Computed values

CuHg2AlS4 (#82)
functional: HSE06
lattice contribution to the thermal conductivity at room temperature, maximum over all directions (Boltzmann transport, HSE06): 1.36 W/(m K)

GaAlAsP (I212121), temperature: 300
functional: HSE06
lattice contribution to the thermal conductivity at room temperature, maximum over all directions (Boltzmann transport, HSE06): 33.04 W/(m K)
mean phonon thermal conductivity κ_ph at room temperature for isotopically pure material (Boltzmann transport, HSE06): 32.16 W/(m K)
fractional four-phonon scattering rate Γ_4/Γ_tot of heat-carrying phonons at room temperature from the HSE06 Boltzmann transport equation (BTE): 6.2 %
mean free path above which phonons carry half of the heat at room temperature (Boltzmann transport, HSE06): 322.9 nm
HSE06 lattice thermal conductivity in the a direction at room temperature from the phonon BTE: 33.04 W/(m K)
HSE06-BTE κ_l ∥ b at room temperature: 31.92 W/(m K)

rock-salt magnesium selenide (#225), temperature: 300
functional: HSE06
lattice contribution to the thermal conductivity at room temperature, maximum over all directions (Boltzmann transport, HSE06): 9.49 W/(m K)
mean phonon thermal conductivity κ_ph at room temperature for isotopically pure material (Boltzmann transport, HSE06): 9.75 W/(m K)
fractional four-phonon scattering rate Γ_4/Γ_tot of heat-carrying phonons at room temperature from the HSE06 Boltzmann transport equation (BTE): 21.8 %
mean free path above which phonons carry half of the heat at room temperature (Boltzmann transport, HSE06): 64.0 nm
HSE06 lattice thermal conductivity in the a direction at room temperature from the phonon BTE: 9.49 W/(m K)
HSE06-BTE κ_l ∥ b at room temperature: 9.49 W/(m K)

Hg2Sn2Sb3P (#5), temperature: 300
functional: HSE06
remark: without scattering by electrons, k-mesh untested; metallic, and in good metals electrons carry most of the heat; the lattice part leaves out scattering by electrons, so may be too high
lattice contribution to the thermal conductivity at room temperature, maximum over all directions (Boltzmann transport, HSE06): 1.40 W/(m K)
mean phonon thermal conductivity κ_ph at room temperature for isotopically pure material (Boltzmann transport, HSE06): 1.34 W/(m K)
HSE06 lattice thermal conductivity in the a direction at room temperature from the phonon BTE: 1.40 W/(m K)
HSE06-BTE κ_l ∥ b at room temperature: 1.24 W/(m K)
κ_L along c at room temperature (HSE06, phonon BTE): 1.36 W/(m K)

chalcopyrite copper gallium sulfide, temperature: 300
functional: HSE06
lattice contribution to the thermal conductivity at room temperature, maximum over all directions (Boltzmann transport, HSE06): 10.15 W/(m K)
mean phonon thermal conductivity κ_ph at room temperature for isotopically pure material (Boltzmann transport, HSE06): 9.47 W/(m K)
fractional four-phonon scattering rate Γ_4/Γ_tot of heat-carrying phonons at room temperature from the HSE06 Boltzmann transport equation (BTE): 13.7 %
mean free path above which phonons carry half of the heat at room temperature (Boltzmann transport, HSE06): 190.8 nm
HSE06 lattice thermal conductivity in the a direction at room temperature from the phonon BTE: 9.05 W/(m K)
HSE06-BTE κ_l ∥ b at room temperature: 9.05 W/(m K)
expt.: thermal conductivity 9.3 W/(m K) (295 K)

neodymium(III) sulfide (#62)
functional: HSE06
lattice contribution to the thermal conductivity at room temperature, maximum over all directions (Boltzmann transport, HSE06): 4.08 W/(m K)

wurtzite indium phosphide
functional: HSE06
lattice contribution to the thermal conductivity at room temperature, maximum over all directions (Boltzmann transport, HSE06): 70.85 W/(m K)

Be2GeSiN4 (#82)
functional: HSE06
lattice contribution to the thermal conductivity at room temperature, maximum over all directions (Boltzmann transport, HSE06): 112.39 W/(m K)

zinc selenite (#62), temperature: 300
functional: HSE06
lattice contribution to the thermal conductivity at room temperature, maximum over all directions (Boltzmann transport, HSE06): 1.55 W/(m K)
mean phonon thermal conductivity κ_ph at room temperature for isotopically pure material (Boltzmann transport, HSE06): 1.39 W/(m K)
fractional four-phonon scattering rate Γ_4/Γ_tot of heat-carrying phonons at room temperature from the HSE06 Boltzmann transport equation (BTE): 18.6 %
mean free path above which phonons carry half of the heat at room temperature (Boltzmann transport, HSE06): 2.2 nm
HSE06 lattice thermal conductivity in the a direction at room temperature from the phonon BTE: 1.41 W/(m K)
HSE06-BTE κ_l ∥ b at room temperature: 1.55 W/(m K)

V3SCl7 (P3m1), temperature: 300
functional: HSE06+D3
remark: without scattering by spins
lattice contribution to the thermal conductivity at room temperature, maximum over all directions (Boltzmann transport, HSE06): 5.62 W/(m K)
mean phonon thermal conductivity κ_ph at room temperature for isotopically pure material (Boltzmann transport, HSE06): 4.33 W/(m K)
HSE06 lattice thermal conductivity in the a direction at room temperature from the phonon BTE: 5.62 W/(m K)
HSE06-BTE κ_l ∥ b at room temperature: 5.62 W/(m K)
κ_L along c at room temperature (HSE06, phonon BTE): 1.61 W/(m K)

InSnTe (#166), temperature: 300
functional: HSE06+D3
lattice contribution to the thermal conductivity at room temperature, maximum over all directions (Boltzmann transport, HSE06): 6.27 W/(m K)
mean phonon thermal conductivity κ_ph at room temperature for isotopically pure material (Boltzmann transport, HSE06): 4.82 W/(m K)
fractional four-phonon scattering rate Γ_4/Γ_tot of heat-carrying phonons at room temperature from the HSE06 Boltzmann transport equation (BTE): 15.3 %
mean free path above which phonons carry half of the heat at room temperature (Boltzmann transport, HSE06): 67.4 nm
HSE06 lattice thermal conductivity in the a direction at room temperature from the phonon BTE: 6.27 W/(m K)
HSE06-BTE κ_l ∥ b at room temperature: 6.27 W/(m K)

AgIn2AsTe2 (#119), temperature: 300
functional: HSE06
lattice contribution to the thermal conductivity at room temperature, maximum over all directions (Boltzmann transport, HSE06): 3.17 W/(m K)
mean phonon thermal conductivity κ_ph at room temperature for isotopically pure material (Boltzmann transport, HSE06): 2.71 W/(m K)
fractional four-phonon scattering rate Γ_4/Γ_tot of heat-carrying phonons at room temperature from the HSE06 Boltzmann transport equation (BTE): 24.2 %
mean free path above which phonons carry half of the heat at room temperature (Boltzmann transport, HSE06): 39.8 nm
HSE06 lattice thermal conductivity in the a direction at room temperature from the phonon BTE: 3.17 W/(m K)
HSE06-BTE κ_l ∥ b at room temperature: 3.17 W/(m K)